First-principles data

In experiments on HgTe (F-43m), the band gap is 0.0 eV (zincblende, 298 K, zero-gap, direct). MS2 predicts that zincblende mercuric telluride has a calculated band gap of 0.00 eV.

r2SCANh gives BaIn2O4 [No. 14] a lattice constant a of 10.395 Å, a lattice constant b of 5.829 Å, a lattice constant c of 14.442 Å and a cell angle β of 110.13 degrees.

Experiment gives CeB4 (P4/mbm) a = 7.202, c = 4.093 Å (tetragonal). vdW-DF3-opt2 predicts that CeB4 (cerium tetraboride) [No. 127] has a lattice constant a of 7.155 Å and a lattice constant c of 4.062 Å.

In experiments on Cs2CO3 (P21/c), the volume is 21.21 Å³/atom (diffraction). vdW-DF-cx predicts that Cs2CO3 (caesium carbonate) [No. 14] (remark: it relaxed far from the starting structure) has a volume of 20.6 Å³/atom.

DFT-LDA gives CdCl2 (cadmium(II) chloride) [No. 166] a highest phonon at Γ with LO-TO splitting of 237 cm⁻¹.

Measurements on LaN (Fm-3m) find a volume of 18.30 Å³/atom (diffraction). revTPSS gives rocksalt lanthanum nitride [No. 225] a volume of 18.5 Å³/atom.

r2SCAN+rVV10 gives euclase (BeAlSiO4(OH)) an isotropic shear modulus of 101 GPa, an isotropic Young's modulus of 250 GPa, an isotropic Poisson's ratio of 0.238, an elastic constant C11 of 300 GPa, an elastic constant C12 of 88.2 GPa and an elastic constant C13 of 106 GPa.

Experiment gives CuMnO2 (C2/m) a bulk modulus of 116 GPa (monoclinic distorted delafossite, powder, synchrotron XRD in diamond anvil cell). HSEsol predicts that monoclinic CuMnO2 has a bulk modulus of 136 GPa.

When Rh2S3 (Pbcn) is measured, the volume is 15.54 Å³/atom (diffraction). PBE+D3 gives Rh2S3 [Pbcn] a volume of 15.4 Å³/atom.

In the lab, YbAgGe (P-62m) shows a C33 of 39.7 GPa (ZrNiAl type, single crystal, 4.2 K, ultrasonic phase comparison), a C44 of 34.4 GPa (ZrNiAl type, single crystal, 4.2 K, ultrasonic phase comparison) and a C66 of 25 GPa (single crystal, 4.2 K, zero magnetic field, ultrasonic phase comparison). revPBE+D3 predicts that YbAgGe [No. 189] has an elastic constant C33 of 108 GPa, an elastic constant C44 of 61.1 GPa and an elastic constant C66 of 37.3 GPa.

HSE06+D3 predicts that CoB (cobalt monoboride) [No. 62] has a formation energy of -0.11 eV/atom.

In the lab, FeCr2O4 (Fd-3m) shows a C44 of 116.7 GPa (chromite, single crystal, 298 K). HSE06 hybrid DFT predicts that chromite (FeCr2O4) has an elastic constant C33 of 258 GPa, an elastic constant C44 of 90.9 GPa and an elastic constant C66 of 90.9 GPa.

HSE06 hybrid DFT gives KEuGeS4 [No. 4] a formation energy of -1.20 eV/atom.

Experimentally, TbVO4 (I41/amd) has a bulk modulus of 122 GPa (zircon, powder, 300 K, high-pressure synchrotron XRD). AM05 predicts that zircon terbium vanadate has a bulk modulus of 134 GPa.

As measured, SrZrO3 (Pnma) has a formation enthalpy of -1768 kJ/mol (orthorhombic perovskite, powder, 298.15 K, emf third-law analysis combined with binary oxide data). HSE06+D3 gives SrZrO3 [Pnma] a formation energy of -3.52 eV/atom.

In the lab, CuGeO3 (Pmma) shows a band gap of 3.5 eV (orthorhombic chain germanate, optical absorption). HSE06+D3 gives orthorhombic CuGeO3 [Pmma] a calculated band gap of 4.02 eV.